First-principles data

When Al4 Ga1 Sb5 [Imm2, No. 44] is calculated with r²SCAN, the cell parameter a is 4.372 Å, the length of lattice vector b is 21.81 Å, the unit-cell parameter c is 6.157 Å, the density is 4.449 g/cm^3, the nearest-neighbor distance averaged over all atoms is 2.668 Å and the separation of the closest pair of atoms is 2.660 Å.
We ran r²SCAN on silicon incorporated on the nitrogen sublattice (Si_N) (site 4 of 6) in Al5 In1 N6 [P3m1, No. 156] (sublattice concentration 1/24) and found that its theoretical width of the largest electronic gap close to EF is 0.440 eV and its theoretical energy gap between occupied and unoccupied states is 0.000 eV.
When the (100) surface of PtNi5 [Cmmm] (7.2 Å film) is calculated with GGA-PBE, the work function is 4.97 eV.
When the (111) face of L12 NbZn₃ (9.1 Å thick film) is calculated with PET-OMat-S (machine-learned potential), the surface energy per unit area is 1.70 J m⁻².
We ran optB88-vdW on body-centered cubic sodium and found that its volume per atom is 35.7 Å³ per atom. Experimentally, Na (Im-3m) has a volume of 39.49 Å³/atom (293 K, diffraction).
We ran GGA-PBEsol on AgInTe2 [R3m] and found that its average DOS within approximately ±0.4 eV of the Fermi level is 0.225 states/eV per atom.
We ran RPBE on the (100) surface of rutile TiO2 [P42/mnm] (6.9 Å film) and found that its ionization energy is 7.65 eV. Experimentally, TiO2 (P42/mnm) has an ionisation energy of 8 eV ((110) face).
When the (001) face of Al2 Co1 [I4/mmm, No. 139] (8.3 Å thick film) is calculated with GGA-PBE, the work function is 3.28 eV.
When a nanosheet of Ga4 S1 Se1 Te2 [Cm, No. 8] (number of layers: 3) is calculated with PBE+D3(BJ) (remark: doubtful), the ionization energy is 5.11 eV.
We ran GGA-PBEsol on the (11-20) surface of CuPt-ordered InAlP2 [R3m] (4.0 Å film) and found that its ionization energy is 5.75 eV.
When Bi1 In1 Se3 [R3m, No. 160] is calculated with HSE06@PBE, the theoretical minimum vertical band gap is 0.973 eV.
When the (010) face of Al3 As1 P1 Sb1 [Cm, No. 8] (4.1 Å thick film) is calculated with HSE06@PBE, the ionization energy is 5.97 eV.